Computed values

According to r²SCAN+D3(BJ), a two-dimensional crystal of ordered PtS1.5Se0.5 in P2/m, monoclinic (1 ML) has an electron affinity (EA) of 4.55 eV.

According to r2SCAN, the (11-20) surface plane of KClF2 in R-3m, rhombohedral (8.6 Å slab) has an ionization potential of 6.83 eV.

According to SOGGA, the point defect Be_Al (site 4 of 5) in ordered Ga0.375Al0.625P0.25As0.75 in R3m, rhombohedral (1 out of 15) has a theoretical widest DOS gap near the Fermi level EF of 0.786 eV and a theoretical occupied-unoccupied gap of 0.000 eV.

At the r2SCAN level, the (100) surface plane of TiVAl2 intermetallic in I4/mmm, tetragonal (5.8 Å slab) (remark: doubtful: the cells may be in different spin or electronic states, so their differences needn't come from the stated change) shows a surface energy of 1.76 J m-2.

According to SevenNet-0 (machine-learned potential), Cu2SnP2 (copper tin phosphide) in P-3m1, trigonal has an incompressibility of 109 GPa.

At the LDA level, TaNb2WC3 (tantalum niobium tungsten carbide) in R3m, rhombohedral shows an electronic density of states near the Fermi level (within about 0.4 eV) of 0.443 states/eV per atom.

According to PBEsol, the point defect Pt_Ge⁰ (site 1 of 3) in Ca2Pt3AgGe4 (calcium platinum silver germanide) in P-4m2, tetragonal (30-atom cell, chemical potentials of the pure elements) has an energy of formation of 0.65 eV.

According to PBEsol, the (100) surface plane of TiPd3 intermetallic in I4/mmm, tetragonal (7.7 Å slab) has a surface energy of 2.16 J m-2.

At the r2SCAN level, the point defect Vac_O⁰ (4-fold site) in RuK4N6O12 in R-3, rhombohedral (46-atom simulation cell) shows a mean outward NN displacement Δr around the defect of -0.081 Å and a displacement d_max of the most displaced host atom of 0.184 Å.

According to HSE06, the point defect Te_Mg (4-fold site) in Mg2SiO4 in Cmc21, orthorhombic (1 out of 20) has a theoretical widest DOS gap near the Fermi level EF of 3.797 eV and a theoretical occupied-unoccupied gap of 3.797 eV. Experiment gives undoped Mg2SiO4 (forsterite, Pnma) a band gap of 8.8 eV.

At the MACE-MPA-0 (machine-learned potential) level, Al2PdPt2Zr3Mg in Amm2, orthorhombic shows a ΔEf of -0.88 eV/atom.

According to r2SCAN, the point defect Ti_Zr in Hf3Zr3In intermetallic in P63/m, hexagonal (1 out of 12) has a lattice constant a of 8.402 Å, a cell length c of 5.118 Å, an average distance from the dopant site to its 12 nearest neighbors of 3.129 Å and a ΔV_atom/V_atom of -0.915 %.

According to LDA, Pd2AgSb (palladium silver antimonide) in Fm-3m, cubic (remark: doubtful: it includes the strain energy of another functional's geometry) has a ΔEf of -0.29 eV/atom.

According to optB88-vdW, La3Pd intermetallic in Cmcm, orthorhombic has an electronic density of states near the Fermi level (within about 0.4 eV) of 1.271 states/eV per atom.

At the PBEsol level, the point defect Zr_Nb in cubic SnNb3 (1 out of 24) (remark: doubtful: the cells may differ in a second way, such as a distortion that only some of them made, so their differences needn't come from the stated change) shows a substitution energy E_sub of -0.06 eV.

According to r2SCAN, PbCl3 (lead chloride) in Fm-3m, cubic has a cell volume per atom of 38.7 Å^3/atom.

At the r2SCAN level, MoIr8 in I4/mmm shows a ΔEf of -0.15 eV/atom.

According to EV93, Li substituting for Ag in Pd5Au2Ag in Pbam (1 in 4) has an electronic density of states near the Fermi level (within about 0.4 eV) of 1.044 states/eV per atom.

According to PBEsol, Ag7Au2 intermetallic in C2/m, monoclinic has an electronic density of states near the Fermi level (within about 0.4 eV) of 0.260 states/eV per atom and a maximum zone-centre vibrational frequency of the computational cell of 174.6 cm^-1.

According to r2SCAN, the point defect Si_Ga⁰ in V5Ga2Si (vanadium gallium silicide) in Fmmm, orthorhombic (32-atom cell, chemical potentials of the pure elements) has an energy of formation of -1.10 eV.

At the TPSSh level, the point defect Bi_i⁰ in NaGeBiTe3 in P3m1, trigonal (24-atom simulation cell) (remark: doubtful) shows a net spin magnetization integrated over the cell of 0.500 μ_B and a maximum site-projected spin moment of 0.068 μ_B.

At the r2SCAN level, HfTiV10 in C2/m shows an electronic density of states near the Fermi level (within about 0.4 eV) of 1.550 states/eV per atom and a maximum zone-centre vibrational frequency of the computational cell of 263.8 cm^-1.

According to LDA, a sheet of Sb4STe5 has a theoretical widest DOS gap near the Fermi level EF of 0.466 eV and a theoretical occupied-unoccupied gap of 0.466 eV.

According to PET-OMat-S (machine-learned potential), the point defect Co_Ir in MnIrPtGa intermetallic in I-4m2, tetragonal (1 out of 8) has a substitution energy E_sub of 0.34 eV.

According to HSE06+D3, a sheet of VNICl3 in P-1 (1 layer) has an ionization potential of 7.37 eV.

According to LDA, the point defect Zr_W (site 2 of 3) in W3MoCrN5 (tungsten molybdenum chromium nitride) in P3m1, trigonal (1 out of 12) has an electronic density of states near the Fermi level (within about 0.4 eV) of 0.602 states/eV per atom.

At the PBEsol+DMFT level, a (100) surface slab of IrB (iridium boride) (approximately 8 Å thick, with Co on the outermost Ir sites) shows a largest screened d-shell local moment in the paramagnetic phase of 0.430 μ_B, a max. instantaneous d moment of 1.498 μ_B and a m*/m_band of 1.409.

At the Stillinger-Weber (force field) level, Zn5TeS2Se2 in P1 shows an isotropic shear modulus μ (Hill approximation) of 34.12 GPa, a polycrystalline Young's modulus (Hill) of 89.52 GPa, a maximum zone-centre vibrational frequency of the computational cell of 435.4 cm^-1, an alloy formation enthalpy from the C2 parent compounds Zn5S3Se2 and Zn5Te3Se2 of 14.08 meV/atom, a νH of 0.312 and a longitudinal wave speed cL in a polycrystal of 5.033 km s⁻¹.

According to HSE06, the (110) surface plane of CoPtZn2 intermetallic in Fm-3m, cubic (8.3 Å slab) (remark: doubtful) has a degree of spin polarisation around EF of -5.75 %.

At the r²SCAN+D3(BJ)-ATM level, ZrPtGe (zirconium platinum germanide) in Pnma, orthorhombic shows a cell volume per atom of 17.0 Å^3/atom. As measured, it has a volume of 16.91 Å³/atom (295 K, diffraction).

According to TASK, the (100) surface plane of NaLiTe (sodium lithium telluride) in Pnma, orthorhombic (11.4 Å slab) has an electron affinity (EA) of 1.90 eV.

According to HSE06, VMoC (vanadium molybdenum carbide) in P3m1, trigonal (remark: doubtful: it includes the strain energy of another functional's geometry) has a ΔEf of -0.40 eV/atom.